First-principles data

1. ZrO2 (Pbca): MACE-MPA-0 (machine-learned potential) average volume per atom 13.9 Å^3/atom [experiment: ZrO2 (P21/c): volume = 11.88 Å³/atom (diffraction)]
2. Co$_2$PdSi$_6$ (P$\bar{3}$m1): MACE-MPA-0 (machine-learned potential) average volume per atom 14.0 Å^3/atom
3. Nb$_7$Zr (P2/m), (100) plane strained biaxially by -1.5%: GFN1-xTB (tight binding) (remark: doubtful: it relaxed to a cell whose proportions differ from the given one's by over 8%) average volume per atom 20.3 Å^3/atom
4. Li$_3$SbTe$_4$ (P$\bar{4}$3m): r²SCAN average volume per atom 39.4 Å^3/atom